compound; space group; system; functional; remark; result; experiment
monoclinic CoCd2MgO4; Cm, monoclinic; uniaxially strained by -4.5% along [001]; optB86b-vdW+U; -; maximum local spin moment 2.655 Bohr magnetons; -
rhombohedral Fe3SeO6; R3, rhombohedral; keeping the Fe3SO6 lattice; GGA-PBEsol; -; maximum local spin moment 3.602 Bohr magnetons; -
Mg2Cr2Ta2O9; C2/c; -; PBE+U; -; maximum local spin moment 3.740 Bohr magnetons; -
monoclinic PdMnAs2O7; C2/c, monoclinic; -; r²SCAN; -; maximum local spin moment 4.550 Bohr magnetons; -
hexagonal MnTe; P63/mmc, hexagonal; -; HSE; -; maximum local spin moment 4.315 Bohr magnetons; ordered moment 5 μB (NiAs type, for Mn)
orthorhombic Ir7V4Si2; Pbam, orthorhombic; -; GGA-PBE; -; maximum local spin moment 0.900 Bohr magnetons; -
trigonal RuSn2Ba3O9; P-3m1, trigonal; -; r²SCAN; -; maximum local spin moment 1.444 Bohr magnetons; -
monoclinic Co3MnCs4F12; C2/m, monoclinic; -; PBE+U; -; maximum local spin moment 4.670 Bohr magnetons; -
trigonal MnCd3As2I2; P3m1, trigonal; antiferromagnetic order between adjacent (10-10) planes; GGA-PBEsol; -; "maximum local spin moment 4.139 Bohr magnetons; energy referenced to the solution from a ferromagnetic initial guess -17.40 meV per Mn atom"; -
monoclinic FeLiP2O7; P21, monoclinic; (001)-plane biaxial strain: +1.5%; GGA-PBEsol; -; "maximum local spin moment 4.069 Bohr magnetons; total energy per atom referenced to zero strain 1.349 meV per atom; half-trace of the in-plane stress tensor (compression negative) 1.606 GPa"; unstrained FeLiP2O7 (P21): ordered moment 4.6 μB (for Fe, at 1.5 K)
cubic MnO2; Pa-3, cubic; antiferromagnetic order between adjacent (001) planes; GGA-PBEsol; -; "maximum local spin moment 2.490 Bohr magnetons; energy referenced to the solution from a ferromagnetic initial guess -177.0 meV per Mn atom"; MnO2 (rutile, P42/mnm): ordered moment 2.34 μB (for Mn, neutron scattering)
monoclinic Sn3NiNaO8; Cm, monoclinic; -; r²SCAN; -; maximum local spin moment 0.980 Bohr magnetons; -
tetragonal MnZn2Y2O7; P-421m, tetragonal; -; r²SCAN; -; maximum local spin moment 2.750 Bohr magnetons; -
HfMn9O20; C2/m; -; r²SCAN; -; maximum local spin moment 2.920 Bohr magnetons; -
tetragonal Mn2BaAs2; I4/mmm, tetragonal; -; r²SCAN; -; maximum local spin moment 3.635 Bohr magnetons; ordered moment 3.88 μB (tetragonal ThCr2Si2-type, for Mn, 10 K, neutron powder diffraction)
rhombohedral FeBi2ScO6; R3, rhombohedral; (0001)-plane biaxial strain: +1.5%; GGA-PBEsol; not the ground state; "maximum local spin moment 3.688 Bohr magnetons; total energy per atom referenced to zero strain 5.090 meV per atom; half-trace of the in-plane stress tensor (compression negative) 4.174 GPa"; -
orthorhombic V2HgCdO7; Ima2, orthorhombic; -; PBE+U; -; maximum local spin moment 0.000 Bohr magnetons; -
monoclinic OsVCa2O6; P21/c, monoclinic; -; r²SCAN; -; maximum local spin moment 1.840 Bohr magnetons; -
Ti2NbVO8; Cm; -; GGA-PBEsol; -; maximum local spin moment 1.328 Bohr magnetons; -
trirutile Ta2NiO6; -; ferromagnetic; LDA (VWN); -; maximum local spin moment 1.518 Bohr magnetons; Ta2NiO6 (P42/mnm): ordered moment 1.93 μB (for Ni, at 2 K, by neutron diffraction, on a powder)
Li2MnV3O8; P63mc; -; SCAN; -; maximum local spin moment 4.175 Bohr magnetons; -
VCr2AlO6; R3; -; HSEsol; not the ground state; maximum local spin moment 2.498 Bohr magnetons; -
orthorhombic GaFeCsF6; Imma, orthorhombic; -; r²SCAN; -; maximum local spin moment 3.700 Bohr magnetons; -
CrTe2; -; atomically thin sheet; HSE; not the ground state; maximum local spin moment 3.151 Bohr magnetons; -